At the DFT-r2SCAN level, Co2RhNi3Mg6 [Immm] (-1% biaxial strain in the (001) plane) shows a mean atomic volume of 13.5 Å³ per atom.

At the DFT-r2SCAN level, RuNi<sub>3</sub>Si<sub>8</sub> [No. 221] (+2.4% (001) biaxial strain) (remark: doubtful) shows a strain energy per atom of 7.135 meV/atom.

According to DFT-HSE06, HfAuGa [No. 216] (+1% (001) biaxial strain) has a theoretical band-gap energy of 0.76 eV.

According to PET-OMat-S (machine-learned potential), Pd3Au [I4/mmm] (-0.75% biaxial strain in the (100) plane) (remark: without LO-TO splitting) has a highest-frequency Γ mode without LO–TO splitting of 195 cm⁻¹.

At the MACE-MPA-0 (machine-learned potential) level, ReB<sub>3</sub> [No. 166] shows a mean atomic volume of 8.9 Å³ per atom.

At the DFT-r2SCAN level, AgAl<sub>7</sub> [No. 10] shows a theoretical band-gap energy of 0.00 eV.

According to AM05, BaMgAu2 [R-3m] (remark: without LO-TO splitting) has a highest-frequency Γ mode without LO–TO splitting of 267 cm⁻¹.

At the DFT (LDA) level, Ba<sub>3</sub>Si<sub>5</sub> [No. 189] shows a mean atomic volume of 26.8 Å³ per atom.

According to DFT-r2SCAN, CdP2 [Pna21] has a lattice parameter a of 9.935 Å, a cell parameter along the b axis of 5.432 Å, a cell length c of 5.200 Å, a volumetric mass density of 4.127 g/cm³, an average nearest-neighbor distance ⟨d<sub>NN</sub>⟩ of 2.299 Å and an average bond length from Cd to its 4 closest atoms of 2.589 Å. Experimentally, it has a = 9.9, b = 5.408, c = 5.171 Å (diffraction, on the paper's own axes) and a density of 4.18 g/cm³ (α, single crystal, X-ray).

At the DFT-PBEsol level, Zr<sub>2</sub>CO [No. 123] shows an average DOS within approximately ±0.4 eV of the Fermi level of 0.351 states/eV per atom and a highest zone-center phonon frequency of the computed cell of 555.6 cm⁻¹.

According to HISS, Ti<sub>2</sub>NiH<sub>2</sub> [No. 139] (remark: doubtful: it relaxed to a cell whose proportions differ from the given one's by over 8%) has an average DOS within approximately ±0.2 eV of the Fermi level of 0.384 states/eV per atom.

At the PET-MAD-S 1.6 (machine-learned potential) level, CaScGa [No. 129] shows a C44 of 47.69 GPa, a Poisson's ratio from the Hill-averaged bulk and shear moduli of 0.204, a polycrystalline P-wave velocity of 5.799 km/s, a polycrystalline transverse sound velocity of 3.538 km/s and a θ<sub>D</sub> from elastic constants of 392.1 K.

According to DFT-r2SCAN, B3 MgTe (uniaxially strained by +2.4% along [110], zero transverse strain) has a strain energy per atom of 3.532 meV/atom and an axial stress under uniaxial loading (tensile positive) of 1.384 GPa.

According to vdW-DF-C09, TiNiCuAl [No. 216] (-0.5% (001) biaxial strain) has an average DOS within approximately ±0.2 eV of the Fermi level of 0.507 states/eV per atom, a mean carrier speed at the Fermi energy of 3.140 10⁵ m/s, a strain energy per atom of 0.321 meV/atom and an average in-plane normal stress (+ tensile, − compressive) of -0.779 GPa.

According to DFT-PBEsol, Mg<sub>2</sub>Hg<sub>2</sub>ZnTe<sub>5</sub> [No. 160] has a lowest zone-centre optic mode frequency (negative when imaginary) of 15.95 cm⁻¹.

At the revTPSS level, NbCr<sub>3</sub> [No. 71] (fixed VCr<sub>3</sub> cell) shows an average DOS within approximately ±0.2 eV of the Fermi level of 0.578 states/eV per atom and a mean carrier speed at the Fermi energy of 5.614 10⁵ m/s.